DFT results

[r2SCAN+U] Tl3CuMn2Cl9 [C2/m]: volume = 24.6 Å³/atom
[r2SCAN+rVV10] monoclinic copper antimony diselenide [Pm, #6]: volume = 25.1 Å³/atom
[r2SCAN+U] orthorhombic BaCu2O10SrY4 [Pmc21, #26]: volume = 13.5 Å³/atom
[DFT (r2SCAN)] tetragonal IrLa2Rh3Si4 [P-4m2, #115]: volume = 17.6 Å³/atom
[r2SCAN+rVV10] orthorhombic Al2Bi6Ca5 [Pbam, #55]: volume = 30.5 Å³/atom
[DFT (r2SCAN)] monoclinic Hf4S [P2/c, #13]: volume = 21.1 Å³/atom
[DFT (r2SCAN)] orthorhombic MgSn2 [Fddd, #70]: volume = 24.8 Å³/atom
[r2SCAN+rVV10] orthorhombic K2Np2Se5 [Cmce, #64]: volume = 27.7 Å³/atom
[r2SCAN+rVV10] monoclinic AgCl5CsZn [C2/c, #15]: volume = 28.8 Å³/atom
[DFT (r2SCAN)] orthorhombic In3Sc2Ti [Cmmm, #65]: volume = 21.2 Å³/atom
[DFT (r2SCAN)] orthorhombic Cr2Ga6Ti3 [Pmmn, #59]: volume = 15.4 Å³/atom
[DFT (r2SCAN)] CaEuCd2Pb2 [P3m1]: volume = 28.4 Å³/atom
[DFT (r2SCAN)] EuThGe2O7 [C2]: volume = 15.6 Å³/atom
[r2SCAN+rVV10] Tl3CeSb3Se8 [R-3m]: volume = 29.9 Å³/atom
[DFT (r2SCAN)] orthorhombic Ba2BiO5Zn [Cmc21, #36]: volume = 16.6 Å³/atom
[r2SCAN+rVV10] Ba2PbTe3 [Immm]: volume = 40.2 Å³/atom
[r2SCAN+rVV10] monoclinic Ag2Br8Pu [C2/m, #12]: volume = 33.2 Å³/atom
[r2SCAN+rVV10] hexagonal Bi2Tl [P6/mmm, #191]: volume = 31.2 Å³/atom
[DFT (r2SCAN)] MgAu11 [Cmmm]: volume = 17.4 Å³/atom
[r2SCAN+rVV10] tetragonal At2CsF [P4/mmm, #123]: volume = 39.4 Å³/atom
[DFT (r2SCAN)] trigonal BiO9Pa2Tl3 [P-3m1, #164]: volume = 16.1 Å³/atom
[DFT (r2SCAN)] hexagonal AuInY [P63/mmc, #194]: volume = 22.9 Å³/atom; vs experiment: AuInY (P-62m): volume = 22.24 Å³/atom (diffraction)
[DFT (r2SCAN)] YCr6S8 [R-3]: volume = 17.9 Å³/atom
[DFT (r2SCAN)] La4MgAl [C2/m]: volume = 32.5 Å³/atom
[r2SCAN+rVV10] monoclinic C6H8Cl2N2Pt [P2/c, #13]: volume = 11.2 Å³/atom; vs experiment: volume = 11.66 Å³/atom (296 K, diffraction)
[r2SCAN+rVV10] rhombohedral Ba2SeTe [R3m, #160]: volume = 39.5 Å³/atom
[DFT (r2SCAN)] tetragonal AlMgPd2 [P4/mmm, #123]: volume = 15.0 Å³/atom
[r2SCAN+U] monoclinic Ca2O6ScW [C2/m, #12]: volume = 12.2 Å³/atom
[r2SCAN+rVV10] AuVTe4 [P21/c]: volume = 26.0 Å³/atom
[DFT (r2SCAN)] cubic Al2CuNTi3 [Fd-3m, #227]: volume = 13.2 Å³/atom
[DFT (r2SCAN)] triclinic AgBaO8S2 [P-1, #2]: volume = 13.6 Å³/atom
[DFT (r2SCAN)] monoclinic AlAu2Ca2 [C2/m, #12]: volume = 23.4 Å³/atom